* LaAl<sub>2</sub>Ge<sub>2</sub> (P-3m1, trigonal), biaxially strained by +0.75% in the (0001) plane: PBE cell volume per atom 23.2 Å^3/atom [experiment: unstrained LaAl2Ge2 (P-3m1): volume 22.43 Å³/atom (diffraction)]